Simulation summary

| compound | symmetry | system | method | average volume per atom [Å3/atom] | experiment |
|---|---|---|---|---|---|
| rhombohedral Ge2Bi2Te5 | R3m, rhombohedral | - | rev-vdW-DF2 | 31.8 | - |
| orthorhombic ZrMg2O4 | Imma, orthorhombic | - | PBEsol | 11.8 | - |
| tetragonal AlCuAg2 | I-4m2, tetragonal | - | PET-MAD-S 1.6 (machine-learned potential) | 15.1 | - |
| monoclinic In2GaBSb4 | Pm, monoclinic | - | PBE | 29.8 | - |
| hexagonal ReSeO6 | P6/mmm, hexagonal | - | PBEsol | 14.7 | - |
| orthorhombic ZnPbSeTe | Fmmm, orthorhombic | at 6 GPa | PET-OMat-S (machine-learned potential) | 24.1 | - |
| trigonal Ga2PAs | P3m1, trigonal | - | CHGNet 0.3.0+D3(BJ) (machine-learned potential) | 21.3 | - |
| HfZrC2 | R-3m | - | PBEsol | 12.5 | - |
| monoclinic Pd2Ru2GeSi3 | Pm, monoclinic | - | PBEsol | 14.2 | - |
| hexagonal ZnCdSe2 | P63mc, hexagonal | - | PBEsol | 25.2 | - |
| monoclinic Al5In3N8 | Pm, monoclinic | - | PBEsol | 12.2 | - |
| monoclinic Sn5Cu6 | C2/c, monoclinic | +2% biaxial strain in the (001) plane | PBEsol | 17.8 | unstrained Sn5Cu6 (C2/c): volume = 17.78 Å³/atom (diffraction) |
| PbHfO2S | P4/mmm | at 5 GPa | PBE | 16.9 | - |
| V3FeSi4 | R3 | - | PBEsol | 12.4 | - |
| CdIn2GeO6 | P-6m2 | - | PBE+D3(BJ) | 13.4 | - |
| W2S3Se | P-3m1 | - | PBE+D3(BJ) | 18.0 | - |